tetragonal Cu2Mg5O7 (I4/mmm) was studied in SevenNet-0 (machine-learned potential), where its K_0 equals 155 GPa.

Within PET-OMAD-S (machine-learned potential), orthorhombic ordered Ge0.75Si0.25O2 (Cmmm) (under biaxial strain of +2% in the (001) plane) is found to have a cell volume per atom of 9 Å³/atom.

Within GGA-PBE, monoclinic ordered CdS0.5Se0.5 (Cm) is found to have an electron effective mass of 0.09 m₀.

CoCu2 (C2/m) was studied in MACE-MPA-0 (machine-learned potential), where its modulus of rigidity (Hill average) equals 58.98 GPa and its aggregate Young's modulus Y (VRH) equals 155.1 GPa.

Within SevenNet-0 (machine-learned potential), anti-CdI2-type CTa2 (under biaxial strain of +1% in the (0001) plane) is found to have a lowest optical phonon frequency at Γ (imaginary shown as negative) of 118.5 cm⁻¹.

Within GGA-PBE, Mg3ZnO4 (R-3m) (remark: doubtful: it includes the strain energy of another functional's geometry) is found to have a formation energy per atom of -2.3 eV per atom.

trigonal ordered GaP0.25As0.75 (P3m1) was studied in PW91, where its calculated E_gap equals 0.4 eV. Measurements on GaP0.25As0.75 (alloy, F-43m) find a band gap of 1.72 eV (film, photoluminescence).

AlBN2 (Cm) (-0.8% biaxial strain in the (100) plane) was studied in GGA-PBEsol, where its unit-cell edge length a equals 5.658 angstrom, its b-axis length equals 2.692 angstrom, its c lattice constant equals 4.791 angstrom, its mass density equals 3.067 g/cm^3, its mean nearest-neighbour distance equals 1.582 angstrom and its smallest first-neighbour distance of boron equals 1.494 angstrom.

Within MACE-MPA-0 (machine-learned potential), orthorhombic Ba2O6ScTa (Pmm2) is found to have a cell volume per atom of 15 Å³/atom.

tetragonal GaO4PdY (I4mm) was studied in RPBE (remark: doubtful: it includes the strain energy of another functional's geometry), where its formation energy per atom equals -1.7 eV per atom.

orthorhombic SiTaZr (Pnma) was studied in PW91 (remark: doubtful: it includes the strain energy of another functional's geometry), where its formation energy per atom equals -0.7 eV per atom.

Within MACE-MPA-0 (machine-learned potential), orthorhombic NbO6Pb2Sb (Amm2) is found to have a cell volume per atom of 20 Å³/atom.

Within r²SCAN, Ni6In2BiSb (Pmm2) is found to have a density of states N(E) averaged over approximately E_F ± 0.2 eV of 0.550 states/eV per atom.

Within PBEsol+D3, hexagonal CCaNa4S (P-6m2) (sheared by +1.5% between the [11-20] and [0001] axes) (remark: doubtful) is found to have a density of states N(E) averaged over approximately E_F ± 0.2 eV of 0.123 states/eV per atom.

tetragonal Ba2O6SnTi (P4/mmm) (under 4 GPa pressure) was studied in PBE+U (remark: doubtful), where its hole effective mass (harmonic mean over directions) equals 1.070 m₀.

Within Stillinger-Weber (force field), Cd3ZnSe4 (P21) (+0.5% uniaxial strain along [001]) is found to have an E(ε) − E(0) of 0.163 meV per atom and a σ (uniaxial, tension positive) of 0.390 GPa.

orthorhombic CoFe3Ni (Fmm2) (under biaxial strain of -3.6% in the (100) plane) was studied in PET-OMat-S (machine-learned potential), where its E(ε) − E(0) equals 8.484 meV per atom and its average of the two in-plane principal stresses (tension taken as positive) equals -2.706 GPa.

Within HSE, a sheet of PbPS3 is found to have an electron affinity (EA) of 3.8 eV.

Al2PAs (R3m) (+3.6% biaxial strain in the (0001) plane) was studied in GGA-PBEsol, where its static dielectric constant κ equals 12.

orthorhombic ordered Ga0.75Al0.25P (Amm2) (under 1.5 GPa pressure) was studied in GW (G0W0 from PBE), where its calculated E_gap equals 2.1 eV.

zinc-blende BP (F-43m) (+2.4% biaxial strain in the (110) plane, other dimensions held) was studied in LDA, where its E(ε) − E(0) equals 17.08 meV per atom and its average of the two in-plane principal stresses (tension taken as positive) equals 10.31 GPa.

InGaAsSb (P3m1) (+1.5% shear strain between [0001] and [1-100]) was studied in LDA (remark: without LO-TO splitting), where its highest-frequency Γ mode without LO–TO splitting equals 246 cm⁻¹.

Within GGA-PBEsol, monoclinic InNi2Sb (P21) (under 3 GPa pressure) is found to have a cell volume per atom of 16 Å³/atom.

Within GGA-PBE, cubic K2MgO4Pb (F-43m) is found to have a cell volume per atom of 24 Å³/atom.